formula, space group, system, theory, remark, result, measured
double perovskite Ba2FeMoO6, Fm-3m, "W substituting for Mo, 1 in 4", RPBE, -, density of states within about 0.4 eV of the Fermi level 0.219 states/eV per atom; spin polarisation near the Fermi level -97.83 %; net spin moment of the cell 16 μB; largest spin moment on one atom 3.703 μB, -
wurtzite AlAs, -, -, PBE+D3, -, volume 24 Å³ per atom, AlAs (F-43m): volume = 22.67 Å³/atom (diffraction)
C14 ZrMn2, P63/mmc, "(10-10) surface, 12.6 Å film", GGA-PBEsol, -, work function 3.6 eV, -
TaNb3Ru4, Cmmm, "(010) surface, 5.9 Å film", PET-MAD-S 1.6 (machine-learned potential), -, surface energy 3.2 J/m², -
TaW2MoSi8, "P2/m, monoclinic", "neutral B at an interstitial site (B(i)), vs. pure elements, 24 atoms/cell", MACE-MPA-0 (machine-learned potential), -, formation energy 1.5 eV, -
HfVSi, "P4/nmm, tetragonal", "Ge-for-Si substitution (Ge(Si)), substitution level 1/8", r2SCAN meta-GGA, -, density of states within about 0.4 eV of the Fermi level 0.440 states/eV per atom, -
Ga, "Cmce, orthorhombic", "(010) slab, d_slab = 7.8 Å", GGA-PBE, doubtful, density of states within about 0.2 eV of the Fermi level 0.439 states/eV per atom, -
monoclinic HfO2, P21/c, "(010) surface, 10.4 Å film", MACE-MPA-0+D3(BJ) (machine-learned potential), -, surface energy 2.8 J/m², -
hcp Ru, P63/mmc, "(10-10) surface, 7.0 Å film", GGA-PBEsol, -, density of states within about 0.2 eV of the Fermi level 1.381 states/eV per atom, -
CoAgAs4, R-3m, "Ge substituting for As (10-fold site), 6.25% Ge", GGA-PBE, -, lattice constant a 4.208 Å; lattice constant c 21.80 Å; mean distance from the doped site to its 10 nearest neighbours 2.787 Å; change in volume per atom -0.243 %, -
PdNiAlBi, "Pmn21, orthorhombic", "(100) slab, d_slab = 12.5 Å", GGA-PBE, -, density of states within about 0.2 eV of the Fermi level 0.473 states/eV per atom, -
Ru2FePb, "Fm-3m, cubic", "(110) slab, d_slab = 8.8 Å", r2SCAN meta-GGA, -, net magnetic moment 1.2 μB per atom, -
ordered Ba1.5Sr0.5Bi, "Immm, orthorhombic", -, GGA-PBE, without LO-TO splitting, highest zone-center phonon frequency 110 cm⁻¹, -
RuFe2Ni, "P4/mmm, tetragonal", "(110) slab, d_slab = 6.3 Å", GGA-PBE, -, surface energy 2.1 J/m², -
Hf2GeSi3N8, "Pm, monoclinic", -, GGA-PBE, doubtful, formation energy -0.9 eV per atom, -
ordered PbS0.6Se0.4, "Immm, orthorhombic", "(010) slab, d_slab = 12.2 Å", GGA-PBEsol, -, calculated band gap 1.2 eV, -
TaWSe2Te2, "P3m1, trigonal", "Br-for-Se substitution (Br(Se)) (next to 3 Ta), +2% (0001) epitaxial strain, dopant fraction 1/8", r2SCAN+rVV10, -, density of states within about 0.4 eV of the Fermi level 0.246 states/eV per atom, -
ZrN, "P63/mmc, hexagonal", "neutral vacancy on the Zr sublattice (V(Zr)), +0.8% biaxial strain in the (0001) plane, 36-atom supercell", LAK, -, density of states within about 0.4 eV of the Fermi level 0.254 states/eV per atom, -
B2 ScRu, -, "(110) slab, d_slab = 9.1 Å", GGA-PBE, -, surface energy 1.9 J/m², -
TiSnSiO6, "P1, triclinic", -, GGA-PBEsol, doubtful: the cell and its end members may not have kept one structure, energy of mixing from TiSi2O6 and TiSn2O6 in the C2 structure 71.27 meV/atom, -
MgZn3Si4N8, "R-3m, rhombohedral", -, SevenNet-l3i5 (machine-learned potential), -, formation energy -0.5 eV per atom, -
Mg3Br5Cl, -, sheet, r2SCAN+D3(BJ), doubtful: it includes the strain energy of another functional's geometry, energy of mixing from MgCl2 and MgBr2 as such sheets 2.458 meV/atom, -
sinoite (Si2N2O), -, "(010) slab, d_slab = 5.5 Å", HSE06@PBE, -, calculated band gap 4.0 eV, -
CrB-type SrSi, Cmcm, "(100) surface, 9.6 Å film", PBE+D3(BJ), -, surface energy 1.1 J/m², -